Q: What does HSE give for ScLiCs₂Cl₆ [R3̄m, rhombohedral]?
A: The calculated lowest direct bandgap is 5.42 eV.

Q: What does r2SCAN+U give for V₉Sc₇O₂₄ [P1, triclinic]?
A: The calculated lowest direct bandgap is 1.06 eV.

Q: What does HSE give for Ta₂Zn₃O₈ [C2/c, monoclinic]?
A: The calculated lowest direct bandgap is 5.46 eV and the calculated E_gap with SO coupling is 5.46 eV.
As measured, it has a band gap of 4.5 eV (powder, UV-Vis diffuse reflectance).

Task: estimate the HSE result for Mg7Al22O40 [Cm].
Answer: calculated lowest direct bandgap 5.60 eV

Q: What does HSE give for TaYSr₂O₆ [I4/m, tetragonal]?
A: The calculated lowest direct bandgap is 5.51 eV and the calculated E_gap with SO coupling is 5.39 eV.
When TaYSr2O6 (P21/c) is measured, the optical gap is 4.7 eV (at room temperature, from the onset of optical absorption) and the band gap is 4.7 eV (powder, diffuse reflectance).

Task: estimate the r2SCAN+U result for V₅O₁₂ [P2₁/c, monoclinic].
Answer: calculated lowest direct bandgap 0.74 eV

Q: What does HSE give for Tl2Sn2S5 [C2/c]?
A: The calculated lowest direct bandgap is 2.19 eV.
In experiments on it, the band gap is 1.17 eV.

Q: What does HSE give for Li₈Sb₂Te [I4/mmm, tetragonal]?
A: The calculated lowest direct bandgap is 2.06 eV and the calculated E_gap with SO coupling is 1.30 eV.